Q: What does rev-vdW-DF2 give for TiMo3S2Te6 (space group P3m1) (at 1.5 GPa)?
A: The volume is 23 Å³ per atom.

Q: What does Stillinger-Weber (force field) give for Cd5ZnS3Se3 (space group P3m1)?
A: The volume is 25 Å³ per atom.

Task: estimate the PBEsol result for triclinic CaGe2O5 (at 6 GPa).
Answer: volume 11 Å³ per atom
When CaGe2O5 (P-1) at ambient pressure is measured, the volume is 11.35 Å³/atom (diffraction).

Q: What does HSE06+D3 give for Sc2S2Se (space group R-3m)?
A: The volume is 23 Å³ per atom.

Task: estimate the r2SCAN+rVV10 result for GeSb4STe6 (space group P-3m1).
Answer: volume 31 Å³ per atom

Task: estimate the rSCAN result for Hf2NbSb (space group P4/mmm).
Answer: volume 21 Å³ per atom

Q: What does vdW-DF2 give for TiNb5Al2 (space group P-4m2)?
A: The volume is 18 Å³ per atom.

Task: estimate the r2SCAN result for NbNi2Rh3Al2 (space group P3m1).
Answer: volume 14 Å³ per atom